DFT results

formula, symmetry, case, functional, remark, result, lab value
hexagonal InNiY, P6̄2m, -, MS0, doubtful: it includes the strain energy of another functional's geometry, formation enthalpy -0.6 eV per atom, -
hexagonal Mn₃Pb, P6₃/mmc, pressurized to 2 GPa, r²SCAN, -, a 5.910 angstrom; lattice constant c 4.643 angstrom; theoretical density 8.797 g/cm^3; average distance from each atom to its closest neighbor 2.832 angstrom; avg. NN distance at the Pb site (12 neighbors) 2.946 angstrom, -
RhAgCu5Al, Pmm2, +2.25% shear strain between [010] and [001], r²SCAN, -, DOS within ~0.2 eV of E_F 0.377 states/eV per atom; total energy per atom referenced to zero strain 1.025 meV/atom; stress in shear 1.147 GPa, -
Ti3Sn2S3Se7, P3m1, -, r²SCAN+rVV10, -, theoretical E_gap 0.3 eV, -
trigonal Au₂Ba₃P₄Zn₂, P3̄m1, -, HSE03, -, DOS within ~0.4 eV of E_F 0.114 states/eV per atom, -
Pb2Zn2SeTe3, P-4m2, -, EV93, -, median optical transition energy 3.674 eV, -
Lu2C3N6, C2/m, -, HSE06, -, avg. NN distance at the Lu site (7 neighbors) 2.391 angstrom, -
orthorhombic CoIr₂Nb, Ama2, -, PET-OMat-S (machine-learned potential), without LO-TO splitting, highest optical phonon frequency at Γ 227 1/cm, -
rhombohedral B₂In₂N₅Sc, R3m, -, PBEsol, -, formation enthalpy -0.2 eV per atom, -
orthorhombic AlB₄Sb₅, Imm2, -, SCAN, doubtful: it includes the strain energy of another functional's geometry, formation enthalpy 0.4 eV per atom, -
cubic PtTe₂ (platinum ditelluride), Pa3̄, -, rev-vdW-DF2, -, formation enthalpy -0.2 eV per atom, PtTe2 (P-3m1): formation enthalpy -14 kcal/mol (298 K)
Sc3GaAl3N7, R3m, +1% uniaxial strain along [1-100], PBEsol, -, cell volume per atom 10 A^3/atom, -
tetragonal CrS₄Ti₄, I4/m, -, optPBE-vdW, -, formation enthalpy -1.3 eV per atom, -
monoclinic Ag₂CdSSiTe₃, Cm, -, r²SCAN+D4, -, theoretical direct band gap 0.749 eV, -
rhombohedral CuIrMg₂O₆, R3, -, PBEsol, -, DOS within ~0.2 eV of E_F 0.670 states/eV per atom, -
monoclinic Fe₂Pt₂V, C2/m, -, PBEsol, doubtful, minimum first-shell distance around Fe 2.611 angstrom; distance from iron to the furthest atom in its first coordination sphere 2.694 angstrom, -
cubic Fe₂Np, Fd3̄m, -, MS-B86bl, doubtful, cell volume per atom 14 A^3/atom, volume 15.19 Å³/atom (diffraction)
rhombohedral Ag₃NbS₃Se, R3m, -, PET-OMat-S (machine-learned potential), -, cell volume per atom 29 A^3/atom, -
rhombohedral BC₂V₆, R3̄, -0.5% (0001) biaxial strain, BEEF-vdW, -, DOS within ~0.2 eV of E_F 0.807 states/eV per atom, -
orthorhombic Cu₂HfTe₃, Imm2, -, r²SCAN, -, theoretical direct band gap 0.835 eV, -
Co3Ga2Al2, R-3m, -, PBEsol, -, formation enthalpy -0.4 eV per atom, -
Co4PtPd2Ni3, P4mm, at 10 GPa, HSE06, "doubtful: the run may have ended in a false, metastable or unconverged electronic or spin state", magnetic moment 1.1 Bohr magnetons per atom, -
tetragonal AgAsO₄Zn, I4̄, -, SevenNet-0 (machine-learned potential), -, cell volume per atom 16 A^3/atom, -
trigonal Ge₂O₆Sn, P3̄1m, -, PBEsol, -, incompressibility 212 GPa, -